Simulation summary

formula	symmetry	functional	theoretical band gap [eV]	lab value
triclinic Na<sub>2</sub>H<sub>4</sub>Te<sub>2</sub>O<sub>7</sub>	No. 2	G0W0 with spin-orbit coupling	6.18	-
triclinic niobium oxide diiodide (NbOI<sub>2</sub>)	No. 2	r2SCAN+rVV10	1.05	NbOI2 (C2): optical gap = 1.74 eV (nanostructure, 100 nm, optical absorption)
trigonal CsGaI<sub>3</sub>	No. 164	r2SCAN+rVV10	1.93	-
orthorhombic mercuric chromate (HgCrO<sub>4</sub>)	No. 63	G0W0 with spin-orbit coupling	2.87	-